skutterudite rhodium triantimonide
functional: revPBE+D3
elastic constant C33: 197 GPa
elastic constant C44: 48.0 GPa
elastic constant C66: 48.0 GPa

NaYbS2 in R-3m
functional: revPBE
energy of formation: -1.5 eV per atom

Na2CdGe2S6 in Cc
functional: AM05
volume: 25 Å³ per atom
measured: volume = 23.99 Å³/atom (296 K, diffraction)

tetradymite-type Sb2Te2Se
functional: r2SCAN0
energy of formation: -0.2 eV per atom

marcasite-type ruthenium diarsenide in #58
functional: RPBE
lattice constant a: 5.510 Å
lattice constant b: 6.274 Å
lattice constant c: 3.030 Å
measured: a = 5.428, b = 6.183, c = 2.969 Å (diffraction, on the paper's own axes)

inverse spinel ferrosoferric oxide
functional: B3LYP
lattice constant a: 8.477 Å
measured: a = 8.39 Å

chalcopyrite copper gallium disulfide
functional: r2SCAN0
remark: the highest polar mode's
TO phonon at Γ: 377 cm⁻¹

spinel ZnFe2O4 in Fd-3m
functional: PBE+D3
lattice constant a: 8.445 Å
measured: a = 8.449 Å (powder, 295 K, X-ray diffraction)

α-cesium antimony chloride in #150
functional: r2SCANh
energy of formation: -1.6 eV per atom

mixed-valence perovskite CsAuI3
functional: rVV10
energy of formation: -0.7 eV per atom

CsErZnSe3 in Cmcm
functional: r²SCAN
remark: 4f levels left out
calculated least direct gap: 2.68 eV
measured: optical gap = 2.56 eV (for the face normal to the 10.9 Å axis, at an unstated temperature, by optical absorption, on a single crystal)

BeAl2O4 in Pnma, on the r2SCAN structure
functional: QSGW with the vertex
calculated band gap: 11.0 eV
measured: band gap = 9.0 eV (single crystal, 300 K, estimate from VUV reflection and luminescence excitation spectra)

EuMg2Sb2 in #164
functional: r2SCAN+D4
remark: in its own antiferromagnetic order
net moment: 0.0 μB per atom
measured: saturation moment per atom = 1.4 μB (trigonal CaAl2Si2-type, single crystal, in a saturating field, 1.8 K, isothermal magnetization up to 5.5 T)

MnWO4 in P2/c
functional: B3LYP
remark: the highest polar mode's
TO phonon at Γ: 852 cm⁻¹

KBiSe2 in R-3m, on the r2SCAN+rVV10 structure
functional: HSE06 with spin-orbit coupling
calculated least direct gap: 1.47 eV
measured: KBiSe2 (alloy, Fm-3m): band gap = 0.84 eV (diffuse reflectance)

LiSrBO3 in #14, on the r2SCAN structure
functional: G0W0 from HSE06
calculated band gap: 8.0 eV
measured: LiSrBO3 (P21/c): optical gap = 5.81 eV (powder, Gd-doped phosphor study, sol-gel, diffuse reflectance)

InBr in Cmcm
functional: PBEsol
volume: 30 Å³ per atom
measured: volume = 32.67 Å³/atom (diffraction)

alpha-bismuth trioxide
functional: r²SCAN
energy of formation: -1.3 eV per atom
measured: formation enthalpy = -574 kJ/mol (monoclinic, 298 K)

lutetium in #194
functional: rVV10
isotropic shear modulus: 33.3 GPa
isotropic Young's modulus: 81.9 GPa
isotropic Poisson's ratio: 0.230
elastic constant C11: 96.5 GPa
elastic constant C12: 31.6 GPa
elastic constant C13: 24.5 GPa
measured: shear modulus = 27.2 GPa (single crystal, Hill average of measured single-crystal constants), Young's modulus = 68 GPa (polycrystal, 298 K), Poisson's ratio = 0.261 (hcp), C11 = 86.23 GPa (hcp, single crystal, 300 K, adiabatic), C12 = 32 GPa (single crystal), C13 = 28 GPa (hcp, single crystal, 300 K, adiabatic)

L12 TmPt3
functional: B3LYP
energy of formation: -1.3 eV per atom
measured: formation enthalpy = -364 kJ/mol (give or take 0.022, by direct synthesis calorimetry)

pyrite-type NiSe2 in Pa-3
functional: MS2
volume: 18 Å³ per atom
measured: volume = 17.67 Å³/atom (diffraction)

columbite calcium metaniobate, on the r2SCAN structure
functional: r2SCAN with independent particles and G0W0's gap, at long wavelengths
refractive index: 2.06
birefringence: 0.0649
measured: refractive index = 2.07 (fersmite, single crystal, least principal value)

half-Heusler LiCdP
functional: LDA
lattice constant a: 5.963 Å
measured: a = 6.087 Å (MgAgAs type)

PdPb2 in #140
functional: rVV10
volume: 25 Å³ per atom
measured: volume = 22.95 Å³/atom (diffraction)